Calculated properties

Pu2Ni2Sn [P4/mbm] / r2SCAN meta-GGA / Pu 6d orbital occupancy per atom: 2.7 / mean energy of the filled plutonium 6d states measured from the Fermi level: -2.69 eV / Pu 5f orbital occupancy per atom: 5.3 / mean energy of the filled plutonium 5f states measured from the Fermi level: -1.27 eV / Ni 3d orbital occupancy per atom: 8.8 / mean energy of the filled nickel 3d states measured from the Fermi level: -2.06 eV
K₂EuNb₆Cl₁₈ [R3̄] / r2SCAN meta-GGA / net magnetization: 0.26 μB per atom
UHSe [P-6m2] / r2SCAN meta-GGA / saturation magnetic polarisation J_s: 0.64 T / spin polarization at E_F: 92 %
Ti₄GaSnN₂ [P6̄m2] / r2SCAN meta-GGA / resistivity–mean free path product along the worst axis: 21.4 ×10⁻¹⁶ Ω m²
Zn₂TiO₄ [C2/m] / r2SCAN meta-GGA / modulus of rigidity (G): 51.9 GPa / modulus of elasticity in tension: 128 GPa / Poisson's ratio σ: 0.23 / theoretical density: 5.12 g/cm^3 / bulk modulus of elasticity: 39.0 GPa / Ranganathan–Ostoja-Starzewski anisotropy index: 5.3; vs observed: Zn2TiO4 (alloy, Fd-3m): bulk modulus = 162 GPa (synchrotron XRD in a diamond-anvil cell); Zn2TiO4 (spinel, Fd-3m): density = 5.12 g/cm³
C₄₄H₂₈LiN₄ [P1̄] / r2SCAN+rVV10 shifted to the HSE06 gap / refractive index at 589 nm in a direction 33° from the b axis: 1.76 / n(589 nm) at 47° from the a axis: 4.32 / n at 589 nm along the indicatrix axis 17° from the crystallographic c axis: 4.49
Sr2SnSe5 [P21212] / r2SCAN+rVV10 shifted to the HSE06 gap / refractive index extrapolated to infinite wavelength: 2.77 / ε_∞: 7.66 / refractive index at a wavelength of 589 nm: 3.40 / long-wavelength birefringence: 0.130 / optical anisotropy Δn (589 nm): 0.160 / threshold energy for direct absorption of 1 per micrometer: 1.97 eV
Nb₄FeC₂ [Cmcm] / r2SCAN meta-GGA / g(E_F): 0.44 per eV per atom